Computed values

At the PBEsol level, In2S2Se (space group C2/c) shows a bulk modulus of 74 GPa.

According to PBEsol, Co2PtSi2 (space group P4/mbm) has a bulk modulus of 245 GPa.

At the PBEsol level, CaYAl2Si2 (space group C2/m) shows a bulk modulus of 72 GPa.

According to PET-MAD-S 1.6 (machine-learned potential), Nb3Ru4Ga (space group R-3m) has a bulk modulus of 193 GPa.

At the PBEsol level, CsAsH (space group C2/m) shows a bulk modulus of 11 GPa.

According to PET-OMAD-S (machine-learned potential), magnesium tantalate (space group C2/m) has a bulk modulus of 114 GPa. Measurements on MgTa2O6 (P42/mnm) find a bulk modulus of 205.8 GPa (powder, high-pressure synchrotron X-ray diffraction).

According to PET-OMat-S (machine-learned potential), Pt7Sn3 (space group C2/m) has a bulk modulus of 159 GPa.

At the EAM (force field) level, L12-ordered AgCu3 shows a bulk modulus of 146 GPa.

According to PET-MAD-S 1.6 (machine-learned potential), ZrScPd16 (space group C2/m) has a bulk modulus of 156 GPa.

At the HSE06 level, Ti4C2SnPb (space group P2/m) shows a bulk modulus of 137 GPa.

At the PBEsol level, Ba2HgAsBi (space group Cmc2_1) shows a bulk modulus of 35 GPa.

At the PBEsol level, BaGeAs2 (space group I-42d) shows a bulk modulus of 43 GPa.